Calculated properties

Q: What does r2SCAN+rVV10 give for As<sub>2</sub>SeS<sub>2</sub> in P2<sub>1</sub>/c?
A: The bulk modulus is 20 GPa.

Q: What does r2SCAN+rVV10 give for Cs<sub>2</sub>NaInI<sub>6</sub> in Fm-3m?
A: The electrons per atom (filled shells, Cs 5p) is 6.0, the band centre from the valence band top (filled shells, Cs 5p) is -7.46 eV, the electrons per atom (filled shells, In 5s) is 1.0, the band centre from the valence band top (filled shells, In 5s) is -5.81 eV, the electrons per atom (filled shells, In 5p) is 1.7 and the electrons per atom (filled shells, I 5p) is 5.5.

Task: estimate the r2SCAN result for Ca2Cu4Zn3Al in P-4m2.
Answer: unscreened plasma energy of free electrons 5.93 eV, least unscreened plasma energy over polarisations 4.88 eV, lowest plasmon 11.63 eV, plasmonic quality −ε1/ε2 at 633 nm 2.2, sunlight absorbed by an opaque piece 19 % and daylight through a 10 nm film 38 %

Q: What does r2SCAN give for fergusonite LaNbO4 in C2/c?
A: The field gradient Vzz (La) is 6.83 ×10²¹ V/m², the field gradient's asymmetry (La) is 0.22, the quadrupole coupling size (La) is 34.0 MHz, the highest NQR line (La) is 7.25 MHz, the field gradient Vzz (Nb) is -10.5 ×10²¹ V/m² and the field gradient's asymmetry (Nb) is 0.25.
Experimentally, LaNbO4 (C2/c) has a field gradient asymmetry of 0.44 (for La, by nuclear magnetic resonance, on a powder) and a quadrupole coupling of 36 MHz (for La, for ¹³⁹La, by nuclear magnetic resonance, on a powder).

Q: What does HSE06 give for NaAgTc<sub>2</sub>O<sub>8</sub> in P-3m1?
A: The computed least direct gap is 3.50 eV and the computed band gap with spin-orbit coupling is 3.35 eV.

Q: What does r2SCAN give for Al2O3 in Pna21?
A: The bulk modulus is 223 GPa.
In experiments on Al2O3 (corundum, R-3c), the bulk modulus is 254 GPa (polycrystal, 298 K).

Q: What does r2SCAN give for BaAg4As3 in P4/mmm?
A: The interband ε2 (0.5 eV) is 25, the interband ε2 (0.75 eV) is 7.4, the interband ε2 (1 eV) is 9.3, the interband ε2 (1.25 eV) is 12, the interband ε2 (1.5 eV) is 11 and the interband ε2 (2 eV) is 8.0.

Q: What does r2SCAN+rVV10 give for C<sub>9</sub>H<sub>3</sub>Cl<sub>3</sub>O<sub>3</sub> in P2<sub>1</sub>2<sub>1</sub>2<sub>1</sub>?
A: The electrons per atom (filled shells, C 2p) is 2.5, the band centre from the valence band top (filled shells, C 2p) is -4.65 eV, the electrons per atom (filled shells, H 1s) is 0.7, the band centre from the valence band top (filled shells, H 1s) is -5.24 eV, the electrons per atom (filled shells, O 2p) is 4.5 and the band centre from the valence band top (filled shells, O 2p) is -3.11 eV.

Q: What does r2SCAN+rVV10 give for RbCrSnTe<sub>3</sub> in P2<sub>1</sub>/m?
A: The energy above hull is 22 meV/atom, the cohesive energy is 3.21 eV/atom, the density is 5.27 g/cm³ and the formation energy with spin-orbit coupling is -0.609 eV/atom.

Task: estimate the r2SCAN+U result for Be3Mn4Ge3O12Se in P-43n.
Answer: mean Bader charge (Be) 1.77 e, mean Bader charge (Mn) 1.45 e, mean Bader charge (Ge) 2.48 e, mean Bader charge (O) -1.44 e and mean Bader charge (Se) -1.21 e

Q: What does r2SCAN give for Ni<sub>2</sub>Au<sub>2</sub>Zn<sub>3</sub> in C2/m?
A: The shear modulus is 39.4 GPa, the Young's modulus is 109 GPa, the Poisson ratio is 0.38, the density is 12.2 g/cm³, the hydrostatic bulk modulus is 147 GPa and the universal anisotropy index is 1.6.

Task: estimate the r2SCAN result for YV<sub>2</sub>Al<sub>20</sub> in Fd-3m.
Answer: absorption of a small sphere in water (400 to 700 nm) 10 μm²/μm³ and absorption of a small sphere in water (700 to 1350 nm) 2.4 μm²/μm³

Task: estimate the r2SCAN result for Y<sub>2</sub>Cu<sub>2</sub>Ge<sub>3</sub> in Cmcm.
Answer: electrons per atom (filled shells, Ge 4p) 3.1 and band centre from the Fermi level (filled shells, Ge 4p) -3.57 eV

Task: estimate the r2SCAN+rVV10 result for Cs2ScGaS4 in Fddd.
Answer: electrons per atom (filled shells, S 3p) 4.8 and band centre from the valence band top (filled shells, S 3p) -1.36 eV

Task: estimate the r2SCAN+rVV10 shifted to the HSE06 gap result for Na<sub>2</sub>SrAg<sub>2</sub>Sb<sub>2</sub> in R-3m.
Answer: refractive index at long wavelengths 3.43, electronic permittivity 11.8, refractive index at 589 nm 4.36, birefringence at long wavelengths 0.861, birefringence at 589 nm 0.342 and onset of direct absorption at 1 per μm 0.71 eV

Q: What does r2SCAN give for Ni<sub>2</sub>MnAl in Fm-3m?
A: The permittivity at 633 nm (ε1) is 1.2 and the permittivity at 633 nm (ε2) is 12.

Task: estimate the r2SCAN result for Ca3MgAg3 in C2/m.
Answer: states at the Fermi level 0.52 per eV per atom

Task: estimate the r2SCAN+rVV10 shifted to the HSE06 gap result for C10H5FN2 in P-1.
Answer: refractive index at 589 nm (at 21° from b) 1.53, refractive index at 589 nm (at 19° from a) 1.94 and refractive index at 589 nm (at 48° from c) 2.54

Q: What does r2SCAN+rVV10 give for C<sub>2</sub>H<sub>8</sub>Br<sub>3</sub>CdN in P2<sub>1</sub>/c?
A: The elastic constant (C44) is 8.4 GPa, the elastic constant (C55) is 6.0 GPa, the elastic constant (C66) is 5.9 GPa, the elastic constant (C15) is 1.5 GPa, the elastic constant (C25) is 0.4 GPa and the elastic constant (C35) is -4.6 GPa.

Task: estimate the r2SCAN result for GdCu<sub>2</sub>InO<sub>4</sub> in P-3m1.
Answer: field gradient Vzz (Gd) 17.7 ×10²¹ V/m², field gradient's asymmetry (Gd) 0.00, quadrupole coupling size (Gd) 544 MHz, highest NQR line (Gd) 272 MHz, field gradient Vzz (Cu) -8.88 ×10²¹ V/m² and field gradient's asymmetry (Cu) 0.00

Task: estimate the r2SCAN result for Ag<sub>2</sub>PuF<sub>6</sub> in Immm.
Answer: electron density of states mass 39 m_e, effective density of conduction states at 300 K 6e+21 per cm³, distance to the next conduction band of its spin 0.07 eV, hole mass 6.7 m_e, hole density of states mass 7.1 m_e and effective density of valence states at 300 K 4.7e+20 per cm³

Q: What does r2SCAN give for Li<sub>2</sub>HfN<sub>2</sub> in P-3m1?
A: The field gradient Vzz (Li) is 0.017 ×10²¹ V/m², the field gradient's asymmetry (Li) is 0.00, the quadrupole coupling size (Li) is 0.017 MHz, the highest NQR line (Li) is 0.008 MHz, the field gradient Vzz (Hf) is 5.99 ×10²¹ V/m² and the field gradient's asymmetry (Hf) is 0.00.

Q: What does r2SCAN give for Ni<sub>2</sub>RhAu in P4/mmm?
A: The mean Bader basin volume (Ni) is 10.7 Å³, the mean Bader basin volume (Rh) is 14.7 Å³ and the mean Bader basin volume (Au) is 16.9 Å³.

Task: estimate the r2SCAN result for AcBS<sub>3</sub> in Pna2<sub>1</sub>.
Answer: field gradient Vzz (Ac) 15.7 ×10²¹ V/m², field gradient's asymmetry (Ac) 0.69, field gradient Vzz (B) 2.48 ×10²¹ V/m², field gradient's asymmetry (B) 0.09, quadrupole coupling size (B) 2.43 MHz and highest NQR line (B) 1.22 MHz